Simulation summary

| Compound | Symmetry | System | experiment | Theory | Remark | Result |
|---|---|---|---|---|---|---|
| MoAsI | Pnma | - | - | PBE+D3(BJ) | - | volume per atom 22 Å3/atom |
| CdSnSb2 | P3m1 | +3% uniaxial strain along [0001], other dimensions held | - | PBEsol | - | average DOS within approximately ±0.2 eV of the Fermi level 0.298 states/eV per atom; total energy per atom referenced to zero strain 4.609 meV atom⁻¹; σ_uniaxial (tensile > 0) 1.997 GPa |
| Mn2Ge2Se3Te | Pm | - | - | LDA | - | magnetic moment 1.2 μB/atom |
| Fe2PtNi5 | Pmmm | - | - | PET-OMat-S (machine-learned potential) | without LO-TO splitting | top zone-centre optical mode 261 cm-1 |
| PdTe2 | - | nanosheet, ε_biax = +1% in plane | - | PBEsol | - | VBM depth below vacuum 5.2 eV |
| antifluorite Mg2Sn | Fm-3m | on the lattice of Mg2Pb | - | PBEsol | - | mean distance to the closest neighbouring atom 2.958 angstrom; average Sn-site bond length (8 nearest neighbors) 2.958 angstrom |
| Mg2AsI | P3m1 | -0.75% biaxial strain in the (10-10) plane | - | PBEsol | - | total energy per atom referenced to zero strain 0.989 meV atom⁻¹; average in-plane stress (tensile positive) -0.717 GPa |
| ZnSiO3 | Ibam | starting from the Ibam structure | ZnSiO3 (C2/c): volume 11.05 Å³/atom (diffraction) | SevenNet-0 (machine-learned potential) | - | volume per atom 14 Å3/atom |
| ordered Cs0.5Rb0.5Cl0.5I0.5 | R3m | - | - | PBE | - | elastic stiffness c33 16.00 GPa; elastic stiffness c44 7.97 GPa; polycrystalline Poisson's ratio ν (Hill average) 0.276; isotropic aggregate V_P 2.337 km s⁻¹; transverse wave speed c_T in a polycrystalline solid 1.299 km s⁻¹; Debye temperature from elastic constants 118.0 K |
| Mg3Ni3As4 | P-43m | - | - | PBEsol | - | incompressibility 89 GPa |
| Zn2SSe | P3m1 | - | - | PBE | - | unit cell dimension a 3.948 angstrom; cell parameter along the c axis 6.485 angstrom; calculated density 4.587 g/cm3; mean distance to the closest neighbouring atom 2.392 angstrom; shortest interatomic distance involving Zn 2.360 angstrom |
| 2H-WSSe | P63mc | - | WSSe (P3m1): optical gap 1.89 eV (film, 1 layer, 4 K, reflectance contrast and photoluminescence) | PBE+D3(BJ) | - | calculated energy gap 0.8 eV |
| Pt4Ni4GeSi7 | Pm | -1.2% biaxial strain in the (001) plane | - | PBEsol | - | average DOS within approximately ±0.4 eV of the Fermi level 0.306 states/eV per atom; total energy per atom referenced to zero strain 4.245 meV atom⁻¹; average in-plane stress (tensile positive) -4.203 GPa |
| cubic perovskite PbSnO3 | Pm-3m | - | - | r2SCAN | - | incompressibility 171 GPa |
| HfSi5N8 | R-3m | - | - | PBE | - | hole effective mass (harmonic mean over directions) 0.616 m_0 |
| gamma-TiCu | P4/nmm | - | - | EAM (force field) | - | total energy with respect to the P-6m2 structure -21.31 meV atom⁻¹ |
| Cd3H4O5 | P-3m1 | - | - | rev-vdW-DF2 | doubtful | hole effective mass (harmonic mean over directions) 0.975 m_0 |
| Zr2S3Se | - | sheet | - | PBE | - | mean distance to the closest neighbouring atom 2.586 angstrom; distance between the outermost atomic planes 3.072 angstrom; unit cell dimension a 3.706 angstrom; unit-cell edge length b 6.417 angstrom; average Zr-site bond length (6 nearest neighbors) 2.604 angstrom |
| ordered ThPSe0.5S0.5 | P21/m | - | - | MACE-MPA-0 (machine-learned potential) | - | volume per atom 22 Å3/atom |
| rutile MgF2 | P42/mnm | +0.5% biaxial strain parallel to (001) | unstrained MgF2 (P42/mnm): volume 10.87 Å³/atom (diffraction) | PBEsol | - | volume per atom 11 Å3/atom |
| Ba2SrTi3O9 | Cm | +1.5% biaxial strain parallel to (001) | - | rigid-ion Morse (force field) | doubtful | volume per atom 13 Å3/atom |
| NaBiH6 | R-3 | - | - | PBE | doubtful | average DOS within approximately ±0.2 eV of the Fermi level 0.063 states/eV per atom |
| diamond cubic Si | Fd-3m | - | shear modulus 66.6 GPa (isotropic aggregate from single-crystal elastic data), Young's modulus 170 GPa (single crystal, LSI chip), C11 165.78 GPa (single crystal, 298 K), C12 64 GPa (cubic, single crystal, 298 K, adiabatic), C44 79.5 GPa (single crystal), Poisson's ratio 0.28 (cubic) | GFN1-xTB (tight binding) | - | modulus of rigidity (Hill average) 47.01 GPa; Hill-averaged Young's modulus 118.9 GPa; elastic stiffness c11 129.3 GPa; elastic stiffness c12 61.37 GPa; elastic stiffness c44 58.43 GPa; polycrystalline Poisson's ratio ν (Hill average) 0.264 |
| K4AsI | I4/mmm | - | - | LDA | - | volume per atom 40 Å3/atom |